Simulation summary

| Formula | Symmetry | System | experiment | Method | Remark | Result |
|---|---|---|---|---|---|---|
| hafnium palladium selenide HfPdSe4 | P2/m | biaxially strained by +2% in the (100) plane | - | DFT-PBE | doubtful | density of states within about 0.2 eV of the Fermi level 0.217 states/eV per atom |
| Ni-Pd compound Ni7Pd | Fm-3m | - | - | EAM (force field) | without LO-TO splitting | highest zone-center phonon 314 cm⁻¹ |
| ordered Ta0.5Nb0.5C | Ama2 | - | - | rev-vdW-DF2 | doubtful: it includes the strain energy of another functional's geometry | energy relative to the P-6m2 order with 25% unlike pairs 0.346 meV/atom |
| Sn2CSi | P2_1/m | - | - | DFT (r2SCAN) | - | formation energy 0.47 eV per atom |
| Ge4SSe3 | Cc | - | GeS0.25Se0.75 (alloy, Pnma): band gap 1.27 eV (nanostructure, diffuse reflectance) | DFT (r2SCAN) | - | calculated band gap 1.10 eV |
| molybdenum carbide MoC | P6_3/mmc | - | - | PET-OMat-S (machine-learned potential) | - | volume 10.5 Å³ per atom |
| CrPSe4 | - | sheet, +3% biaxial strain in its plane | - | hybrid DFT (HSE06) | - | electron affinity 4.91 eV |
| thallium lutetium telluride TlLuTe2 | R-3m | - | - | PET-OMat-S (machine-learned potential) | - | bulk modulus 31 GPa |
| beta-GaS | P63/mmc | - | a = 3.59, c = 15.44 Å (α, hexagonal), density 3.86 g/cm³ (298 K) | PBE+D3(BJ) | - | lattice constant a 3.606 Å; lattice constant c 15.46 Å; density 3.884 g/cm³; mean distance to the nearest neighbour 2.355 Å; shortest distance from Ga to its first shell of neighbours 2.355 Å; longest distance from Ga to its first shell of neighbours 2.455 Å |
| In2GeSiO7 | Pm | - | - | HSE06@PBE | - | calculated band gap 3.32 eV |
| Li-Mg-Ag compound LiMg2Ag | Fm-3m | +1.5% [111] uniaxial strain, lateral dimensions fixed | - | DFT (r2SCAN) | - | mean distance to the nearest neighbour 2.873 Å; shortest distance from Mg to its first shell of neighbours 2.873 Å; longest distance from Mg to its first shell of neighbours 2.913 Å |
| CdNiTiTe4 | - | sheet | - | DFT-PBE | - | density of states within about 0.2 eV of the Fermi level 0.810 states/eV per atom; spin polarisation near the Fermi level -2.83 %; largest spin moment on one atom 0.130 μB |
| ordered Ta1.5Nb0.5Se8I | F222 | uniaxially strained by +2% along [001] | - | PBE0@PBE | doubtful: the step to a band edge, which was taken from another method's bands, may not hold here | calculated smallest direct gap 0.959 eV |
| MoGeSi | I4mm | biaxially strained by -0.75% in the (001) plane | - | PET-OMat-S (machine-learned potential) | - | energy relative to the unstrained cell 2.059 meV/atom; mean in-plane stress, positive in tension -3.073 GPa |
| ordered In0.25Ga0.75Sb | P3m1 | - | - | SCAN | doubtful: it includes the strain energy of another functional's geometry | formation energy -0.14 eV per atom |
| Hf3ZrC2N2 | I4/mmm | -1.5% biaxial strain in the (001) plane | - | DFT (r2SCAN) | - | lattice constant a 4.524 Å; lattice constant c 9.235 Å; density 11.93 g/cm³; mean distance to the nearest neighbour 2.262 Å; shortest distance from C to its first shell of neighbours 2.262 Å; longest distance from C to its first shell of neighbours 2.334 Å |